Simulation summary

crystal; symmetry; experiment; method; result
ZrYN2; P4/nmm; -; r2SCAN, harmonic; "r2SCAN-calculated lowest optical vibrational frequency at Γ (minus sign for imaginary modes) 137 1/cm; highest q = 0 phonon frequency from the analytic part of the r2SCAN dynamical matrix 511 1/cm; DFT (r2SCAN) frequency of the lowest-lying period-doubling lattice mode (imaginary taken as negative) 77 1/cm; most negative vibrational frequency with the r2SCAN meta-GGA (0 if all frequencies are real) 0 1/cm; highest frequency in the r²SCAN phonon dispersion 584 1/cm; first moment of the normalized r2SCAN phonon density of states 313 1/cm"
Li8Hf3TiN8; P3m1; -; r2SCAN, harmonic; "r2SCAN-calculated lowest optical vibrational frequency at Γ (minus sign for imaginary modes) -62 1/cm; highest q = 0 phonon frequency from the analytic part of the r2SCAN dynamical matrix 692 1/cm; DFT (r2SCAN) frequency of the lowest-lying period-doubling lattice mode (imaginary taken as negative) -87 1/cm; most negative vibrational frequency with the r2SCAN meta-GGA (0 if all frequencies are real) -87 1/cm; highest frequency in the r²SCAN phonon dispersion 717 1/cm"
Li4OCl2; I4/mmm; -; r2SCAN, harmonic; "r2SCAN-calculated lowest optical vibrational frequency at Γ (minus sign for imaginary modes) 125 1/cm; highest q = 0 phonon frequency from the analytic part of the r2SCAN dynamical matrix 600 1/cm; DFT (r2SCAN) frequency of the lowest-lying period-doubling lattice mode (imaginary taken as negative) -69 1/cm; most negative vibrational frequency with the r2SCAN meta-GGA (0 if all frequencies are real) -69 1/cm; highest frequency in the r²SCAN phonon dispersion 671 1/cm"
W15Li13N28; P-3; -; r2SCAN, harmonic; "r2SCAN-calculated lowest optical vibrational frequency at Γ (minus sign for imaginary modes) 61 1/cm; highest q = 0 phonon frequency from the analytic part of the r2SCAN dynamical matrix 788 1/cm; DFT (r2SCAN) frequency of the lowest-lying period-doubling lattice mode (imaginary taken as negative) 30 1/cm; most negative vibrational frequency with the r2SCAN meta-GGA (0 if all frequencies are real) 0 1/cm; highest frequency in the r²SCAN phonon dispersion 788 1/cm; first moment of the normalized r2SCAN phonon density of states 403 1/cm"
Be2MgTe2Se; P3m1; -; r2SCAN+rVV10, harmonic; "r2SCAN-calculated lowest optical vibrational frequency at Γ (minus sign for imaginary modes) 23 1/cm; highest q = 0 phonon frequency from the analytic part of the r2SCAN dynamical matrix 528 1/cm; DFT (r2SCAN) frequency of the lowest-lying period-doubling lattice mode (imaginary taken as negative) 10 1/cm; most negative vibrational frequency with the r2SCAN meta-GGA (0 if all frequencies are real) 0 1/cm; highest frequency in the r²SCAN phonon dispersion 532 1/cm; first moment of the normalized r2SCAN phonon density of states 250 1/cm"
Co2AgSe4; C2/m; -; r2SCAN+rVV10, harmonic; "r2SCAN-calculated lowest optical vibrational frequency at Γ (minus sign for imaginary modes) 37 1/cm; highest q = 0 phonon frequency from the analytic part of the r2SCAN dynamical matrix 295 1/cm; DFT (r2SCAN) frequency of the lowest-lying period-doubling lattice mode (imaginary taken as negative) 21 1/cm; most negative vibrational frequency with the r2SCAN meta-GGA (0 if all frequencies are real) 0 1/cm; highest frequency in the r²SCAN phonon dispersion 303 1/cm; first moment of the normalized r2SCAN phonon density of states 179 1/cm"
YSi; Pnma; -; r2SCAN, harmonic; "r2SCAN-calculated lowest optical vibrational frequency at Γ (minus sign for imaginary modes) 129 1/cm; highest q = 0 phonon frequency from the analytic part of the r2SCAN dynamical matrix 345 1/cm; DFT (r2SCAN) frequency of the lowest-lying period-doubling lattice mode (imaginary taken as negative) 77 1/cm; most negative vibrational frequency with the r2SCAN meta-GGA (0 if all frequencies are real) 0 1/cm; highest frequency in the r²SCAN phonon dispersion 346 1/cm; first moment of the normalized r2SCAN phonon density of states 209 1/cm"
CuBe3AlO5; R3m; -; r2SCAN, harmonic; "r2SCAN-calculated lowest optical vibrational frequency at Γ (minus sign for imaginary modes) 117 1/cm; highest q = 0 phonon frequency from the analytic part of the r2SCAN dynamical matrix 1033 1/cm; DFT (r2SCAN) frequency of the lowest-lying period-doubling lattice mode (imaginary taken as negative) 55 1/cm; most negative vibrational frequency with the r2SCAN meta-GGA (0 if all frequencies are real) 0 1/cm; highest frequency in the r²SCAN phonon dispersion 1069 1/cm; first moment of the normalized r2SCAN phonon density of states 541 1/cm"
CrO5P; P4/n; -; harmonic phonons (r2SCAN+rVV10, with PBEsol+U's Born charges); "r2SCAN-calculated lowest optical vibrational frequency at Γ (minus sign for imaginary modes) 152 1/cm; highest q = 0 phonon frequency from the analytic part of the r2SCAN dynamical matrix 1142 1/cm; DFT (r2SCAN) frequency of the lowest-lying period-doubling lattice mode (imaginary taken as negative) 84 1/cm; most negative vibrational frequency with the r2SCAN meta-GGA (0 if all frequencies are real) 0 1/cm; highest frequency in the r²SCAN phonon dispersion 1204 1/cm; first moment of the normalized r2SCAN phonon density of states 515 1/cm"
AgSbO3; Pmma; -; r2SCAN, harmonic; "r2SCAN-calculated lowest optical vibrational frequency at Γ (minus sign for imaginary modes) 33 1/cm; highest q = 0 phonon frequency from the analytic part of the r2SCAN dynamical matrix 739 1/cm; DFT (r2SCAN) frequency of the lowest-lying period-doubling lattice mode (imaginary taken as negative) 29 1/cm; most negative vibrational frequency with the r2SCAN meta-GGA (0 if all frequencies are real) 0 1/cm; highest frequency in the r²SCAN phonon dispersion 763 1/cm; first moment of the normalized r2SCAN phonon density of states 332 1/cm"
Ge11S2; Cmcm; -; r2SCAN, harmonic; "r2SCAN-calculated lowest optical vibrational frequency at Γ (minus sign for imaginary modes) -11 1/cm; highest q = 0 phonon frequency from the analytic part of the r2SCAN dynamical matrix 409 1/cm; DFT (r2SCAN) frequency of the lowest-lying period-doubling lattice mode (imaginary taken as negative) -14 1/cm; most negative vibrational frequency with the r2SCAN meta-GGA (0 if all frequencies are real) -14 1/cm; highest frequency in the r²SCAN phonon dispersion 410 1/cm"
CoSrSi; P4/nmm; -; r2SCAN+rVV10, harmonic; "r2SCAN-calculated lowest optical vibrational frequency at Γ (minus sign for imaginary modes) 95 1/cm; highest q = 0 phonon frequency from the analytic part of the r2SCAN dynamical matrix 403 1/cm; DFT (r2SCAN) frequency of the lowest-lying period-doubling lattice mode (imaginary taken as negative) 27 1/cm; most negative vibrational frequency with the r2SCAN meta-GGA (0 if all frequencies are real) 0 1/cm; highest frequency in the r²SCAN phonon dispersion 403 1/cm; first moment of the normalized r2SCAN phonon density of states 221 1/cm"
TiO2; C2/m; TiO2 (rutile, P42/mnm): highest zone-centre phonon = 826 cm⁻¹ (single crystal, B2g mode); r2SCAN, harmonic; "r2SCAN-calculated lowest optical vibrational frequency at Γ (minus sign for imaginary modes) 47 1/cm; highest q = 0 phonon frequency from the analytic part of the r2SCAN dynamical matrix 911 1/cm; DFT (r2SCAN) frequency of the lowest-lying period-doubling lattice mode (imaginary taken as negative) 19 1/cm; most negative vibrational frequency with the r2SCAN meta-GGA (0 if all frequencies are real) 0 1/cm; highest frequency in the r²SCAN phonon dispersion 912 1/cm; first moment of the normalized r2SCAN phonon density of states 397 1/cm"
Hf2Si3; P-4m2; -; r2SCAN, harmonic; "r2SCAN-calculated lowest optical vibrational frequency at Γ (minus sign for imaginary modes) 89 1/cm; highest q = 0 phonon frequency from the analytic part of the r2SCAN dynamical matrix 405 1/cm; DFT (r2SCAN) frequency of the lowest-lying period-doubling lattice mode (imaginary taken as negative) 49 1/cm; most negative vibrational frequency with the r2SCAN meta-GGA (0 if all frequencies are real) 0 1/cm; highest frequency in the r²SCAN phonon dispersion 426 1/cm; first moment of the normalized r2SCAN phonon density of states 226 1/cm"
Al2Ru2Ca2B; I4/mmm; -; r2SCAN+rVV10, harmonic; "r2SCAN-calculated lowest optical vibrational frequency at Γ (minus sign for imaginary modes) 128 1/cm; highest q = 0 phonon frequency from the analytic part of the r2SCAN dynamical matrix 557 1/cm; DFT (r2SCAN) frequency of the lowest-lying period-doubling lattice mode (imaginary taken as negative) 46 1/cm; most negative vibrational frequency with the r2SCAN meta-GGA (0 if all frequencies are real) 0 1/cm; highest frequency in the r²SCAN phonon dispersion 701 1/cm; first moment of the normalized r2SCAN phonon density of states 252 1/cm"
zinc-blende InAs; F-43m; highest zone-centre phonon = 216.3 cm⁻¹ (Raman line scan); r2SCAN+rVV10, harmonic; "r2SCAN-calculated lowest optical vibrational frequency at Γ (minus sign for imaginary modes) 213 1/cm; highest q = 0 phonon frequency from the analytic part of the r2SCAN dynamical matrix 213 1/cm; DFT (r2SCAN) frequency of the lowest-lying period-doubling lattice mode (imaginary taken as negative) 42 1/cm; most negative vibrational frequency with the r2SCAN meta-GGA (0 if all frequencies are real) 0 1/cm; highest frequency in the r²SCAN phonon dispersion 229 1/cm; first moment of the normalized r2SCAN phonon density of states 147 1/cm"
BaAg2GeS4; I-42m; -; r2SCAN, harmonic; "r2SCAN-calculated lowest optical vibrational frequency at Γ (minus sign for imaginary modes) -12 1/cm; highest q = 0 phonon frequency from the analytic part of the r2SCAN dynamical matrix 389 1/cm; DFT (r2SCAN) frequency of the lowest-lying period-doubling lattice mode (imaginary taken as negative) 20 1/cm; most negative vibrational frequency with the r2SCAN meta-GGA (0 if all frequencies are real) -12 1/cm; highest frequency in the r²SCAN phonon dispersion 409 1/cm"
Y2Zn4HfO4S5; P-4m2; -; r2SCAN, harmonic; "r2SCAN-calculated lowest optical vibrational frequency at Γ (minus sign for imaginary modes) 37 1/cm; highest q = 0 phonon frequency from the analytic part of the r2SCAN dynamical matrix 659 1/cm; DFT (r2SCAN) frequency of the lowest-lying period-doubling lattice mode (imaginary taken as negative) -168 1/cm; most negative vibrational frequency with the r2SCAN meta-GGA (0 if all frequencies are real) -168 1/cm; highest frequency in the r²SCAN phonon dispersion 676 1/cm"
NiLu; I4_1/amd; -; r2SCAN, harmonic; "r2SCAN-calculated lowest optical vibrational frequency at Γ (minus sign for imaginary modes) 64 1/cm; highest q = 0 phonon frequency from the analytic part of the r2SCAN dynamical matrix 217 1/cm; DFT (r2SCAN) frequency of the lowest-lying period-doubling lattice mode (imaginary taken as negative) 30 1/cm; most negative vibrational frequency with the r2SCAN meta-GGA (0 if all frequencies are real) 0 1/cm; highest frequency in the r²SCAN phonon dispersion 223 1/cm; first moment of the normalized r2SCAN phonon density of states 120 1/cm"
MgSnB2O6; R-3; -; r2SCAN, harmonic; "r2SCAN-calculated lowest optical vibrational frequency at Γ (minus sign for imaginary modes) 218 1/cm; highest q = 0 phonon frequency from the analytic part of the r2SCAN dynamical matrix 1247 1/cm; DFT (r2SCAN) frequency of the lowest-lying period-doubling lattice mode (imaginary taken as negative) 101 1/cm; most negative vibrational frequency with the r2SCAN meta-GGA (0 if all frequencies are real) 0 1/cm; highest frequency in the r²SCAN phonon dispersion 1412 1/cm; first moment of the normalized r2SCAN phonon density of states 555 1/cm"
GaAsO4; Pna2_1; -; r2SCAN, harmonic; "r2SCAN-calculated lowest optical vibrational frequency at Γ (minus sign for imaginary modes) 52 1/cm; highest q = 0 phonon frequency from the analytic part of the r2SCAN dynamical matrix 956 1/cm; DFT (r2SCAN) frequency of the lowest-lying period-doubling lattice mode (imaginary taken as negative) 27 1/cm; most negative vibrational frequency with the r2SCAN meta-GGA (0 if all frequencies are real) 0 1/cm; highest frequency in the r²SCAN phonon dispersion 962 1/cm; first moment of the normalized r2SCAN phonon density of states 418 1/cm"
BiNaS2; C2/c; -; r2SCAN, harmonic; "r2SCAN-calculated lowest optical vibrational frequency at Γ (minus sign for imaginary modes) 53 1/cm; highest q = 0 phonon frequency from the analytic part of the r2SCAN dynamical matrix 233 1/cm; DFT (r2SCAN) frequency of the lowest-lying period-doubling lattice mode (imaginary taken as negative) 39 1/cm; most negative vibrational frequency with the r2SCAN meta-GGA (0 if all frequencies are real) 0 1/cm; highest frequency in the r²SCAN phonon dispersion 302 1/cm; first moment of the normalized r2SCAN phonon density of states 150 1/cm"
In14PdGe6S28; P-1; -; r2SCAN, harmonic; "r2SCAN-calculated lowest optical vibrational frequency at Γ (minus sign for imaginary modes) -51 1/cm; highest q = 0 phonon frequency from the analytic part of the r2SCAN dynamical matrix 334 1/cm; DFT (r2SCAN) frequency of the lowest-lying period-doubling lattice mode (imaginary taken as negative) -51 1/cm; most negative vibrational frequency with the r2SCAN meta-GGA (0 if all frequencies are real) -51 1/cm; highest frequency in the r²SCAN phonon dispersion 336 1/cm"
HfScLi2N3; P2_1/m; -; r2SCAN, harmonic; "r2SCAN-calculated lowest optical vibrational frequency at Γ (minus sign for imaginary modes) 93 1/cm; highest q = 0 phonon frequency from the analytic part of the r2SCAN dynamical matrix 681 1/cm; DFT (r2SCAN) frequency of the lowest-lying period-doubling lattice mode (imaginary taken as negative) 65 1/cm; most negative vibrational frequency with the r2SCAN meta-GGA (0 if all frequencies are real) 0 1/cm; highest frequency in the r²SCAN phonon dispersion 715 1/cm; first moment of the normalized r2SCAN phonon density of states 410 1/cm"
PtSeCl; Pmmn; -; r2SCAN+rVV10, harmonic; "r2SCAN-calculated lowest optical vibrational frequency at Γ (minus sign for imaginary modes) 72 1/cm; highest q = 0 phonon frequency from the analytic part of the r2SCAN dynamical matrix 278 1/cm; DFT (r2SCAN) frequency of the lowest-lying period-doubling lattice mode (imaginary taken as negative) -62 1/cm; most negative vibrational frequency with the r2SCAN meta-GGA (0 if all frequencies are real) -62 1/cm; highest frequency in the r²SCAN phonon dispersion 281 1/cm"
EuLa2O2; I4/mmm; -; r2SCAN, harmonic; "r2SCAN-calculated lowest optical vibrational frequency at Γ (minus sign for imaginary modes) 41 1/cm; highest q = 0 phonon frequency from the analytic part of the r2SCAN dynamical matrix 403 1/cm; DFT (r2SCAN) frequency of the lowest-lying period-doubling lattice mode (imaginary taken as negative) 24 1/cm; highest frequency in the r²SCAN phonon dispersion 490 1/cm"
Cu3TaPo3Se; R3m; -; r2SCAN, harmonic; "r2SCAN-calculated lowest optical vibrational frequency at Γ (minus sign for imaginary modes) 48 1/cm; highest q = 0 phonon frequency from the analytic part of the r2SCAN dynamical matrix 260 1/cm; DFT (r2SCAN) frequency of the lowest-lying period-doubling lattice mode (imaginary taken as negative) 29 1/cm; most negative vibrational frequency with the r2SCAN meta-GGA (0 if all frequencies are real) 0 1/cm; highest frequency in the r²SCAN phonon dispersion 263 1/cm; first moment of the normalized r2SCAN phonon density of states 119 1/cm"
AlCoSi; F-43m; -; r2SCAN, harmonic; "r2SCAN-calculated lowest optical vibrational frequency at Γ (minus sign for imaginary modes) 290 1/cm; highest q = 0 phonon frequency from the analytic part of the r2SCAN dynamical matrix 329 1/cm; DFT (r2SCAN) frequency of the lowest-lying period-doubling lattice mode (imaginary taken as negative) 103 1/cm; most negative vibrational frequency with the r2SCAN meta-GGA (0 if all frequencies are real) 0 1/cm; highest frequency in the r²SCAN phonon dispersion 360 1/cm; first moment of the normalized r2SCAN phonon density of states 250 1/cm"
Be2HgTe3; Pmn2_1; -; r2SCAN+rVV10, harmonic; "r2SCAN-calculated lowest optical vibrational frequency at Γ (minus sign for imaginary modes) 14 1/cm; highest q = 0 phonon frequency from the analytic part of the r2SCAN dynamical matrix 491 1/cm; DFT (r2SCAN) frequency of the lowest-lying period-doubling lattice mode (imaginary taken as negative) 10 1/cm; most negative vibrational frequency with the r2SCAN meta-GGA (0 if all frequencies are real) 0 1/cm; highest frequency in the r²SCAN phonon dispersion 492 1/cm; first moment of the normalized r2SCAN phonon density of states 207 1/cm"
Re2AuPdN4; Pmma; -; r2SCAN, harmonic; "r2SCAN-calculated lowest optical vibrational frequency at Γ (minus sign for imaginary modes) 52 1/cm; highest q = 0 phonon frequency from the analytic part of the r2SCAN dynamical matrix 869 1/cm; DFT (r2SCAN) frequency of the lowest-lying period-doubling lattice mode (imaginary taken as negative) 31 1/cm; most negative vibrational frequency with the r2SCAN meta-GGA (0 if all frequencies are real) 0 1/cm; highest frequency in the r²SCAN phonon dispersion 869 1/cm; first moment of the normalized r2SCAN phonon density of states 417 1/cm"
Ir2CaSi2; P4/nmm; -; r2SCAN, harmonic; "r2SCAN-calculated lowest optical vibrational frequency at Γ (minus sign for imaginary modes) 66 1/cm; highest q = 0 phonon frequency from the analytic part of the r2SCAN dynamical matrix 430 1/cm; DFT (r2SCAN) frequency of the lowest-lying period-doubling lattice mode (imaginary taken as negative) 36 1/cm; most negative vibrational frequency with the r2SCAN meta-GGA (0 if all frequencies are real) 0 1/cm; highest frequency in the r²SCAN phonon dispersion 436 1/cm; first moment of the normalized r2SCAN phonon density of states 215 1/cm"
Mo7Bi8Se14S12; P3; -; r2SCAN+rVV10, harmonic; "r2SCAN-calculated lowest optical vibrational frequency at Γ (minus sign for imaginary modes) 5 1/cm; highest q = 0 phonon frequency from the analytic part of the r2SCAN dynamical matrix 464 1/cm; DFT (r2SCAN) frequency of the lowest-lying period-doubling lattice mode (imaginary taken as negative) 3 1/cm; most negative vibrational frequency with the r2SCAN meta-GGA (0 if all frequencies are real) 0 1/cm; highest frequency in the r²SCAN phonon dispersion 465 1/cm; first moment of the normalized r2SCAN phonon density of states 194 1/cm"